Computed values

[GGA-PBEsol] barium hexafluorostannate (Fm-3m), +1.6% (111) biaxial strain, out-of-plane dimension fixed: electron effective mass m* = 0.74 m0
[r²SCAN] PtIr2Ge4 (R-3m): formation energy per atom = -0.29 eV per atom
[GGA-PBEsol] hexagonal FeGe (P6/mmm): mean atomic volume = 13.8 A^3/atom [measured: FeGe (P213): volume = 12.89 Å³/atom (diffraction)]
[GGA-PBEsol] Ca2CoPtN (P4/mmm): softest optical mode frequency at q = 0 (negative if unstable) = 36.61 1/cm